Compound, Symmetry, System, Theory, Cell volume per atom [A^3/atom], measured
AlB2-type zirconium boride, -, -, TM, 10.1, volume = 10.18 Å³/atom (diffraction)
Sr2La2CoRh, Amm2, (1+1) SL, r2SCAN, 32.1, -